DFT results

Calculations on NaCuInGaTe4 [I-4, no. 82] with PET-OMAD-S (machine-learned potential) (remark: without LO-TO splitting) yield a highest-frequency Γ mode without LO–TO splitting of 199 cm^-1. Calculations on ordered Ga0.2Sc0.8N [I-4, no. 82] with HSE06 yield a heat of formation of -1.5 eV/atom. Calculations on TiAgCu2 [I4/mmm, no. 139] (on the lattice of TiRhCu2) with HISS+SOC yield a calculated bandgap of 0.0 eV. With r2SCAN+D3(BJ), we obtain for 1T-VTe2 [P-3m1] (-4.5% biaxial strain in the (0001) plane) a (0001) out-of-plane strain of 7.577 %. With HSE06, we obtain for cubic AlPt3 a mean density of states in a window of roughly ±0.2 eV centred on EF of 0.562 states/eV per atom and a mean Fermi velocity ⟨vF⟩ of 4.547 10⁵ m/s. With HSE06, we obtain for ordered Mg0.4Cd0.6S [R-3m, no. 166] (+2% biaxial strain in the (10-10) plane) a calculated bandgap of 1.9 eV. Calculations on CsKPdO2 [C2/m] (on the lattice of KRbPdO2) with MACE-MPA-0 (machine-learned potential) yield a lowest zone-center optical phonon frequency (negative if imaginary) of 22.60 cm^-1. Calculations on CaMgPd2Ge2 [P-3m1] with r2SCAN yield a room-temperature resistivity of 25 μΩ-cm. With PET-MAD-S 1.6 (machine-learned potential), we obtain for In3NAs2 [Imm2, no. 44] an atomic volume of 23 Å³ per atom. With PBEsol, we obtain for LaTiPt2Zn [I-4m2, no. 119] a lowest zone-center optical phonon frequency (negative if imaginary) of 79.18 cm^-1. With r2SCAN+rVV10, we obtain for InPO4 [I41/amd, no. 141] an atomic volume of 11 Å³ per atom. Measurements on InPO4 (Cmcm) find a volume of 11.75 Å³/atom (diffraction). Calculations on Na3TaS2Se2 [Fmm2, no. 42] with PET-OMAD-S (machine-learned potential) yield a heat of formation of -1.0 eV/atom.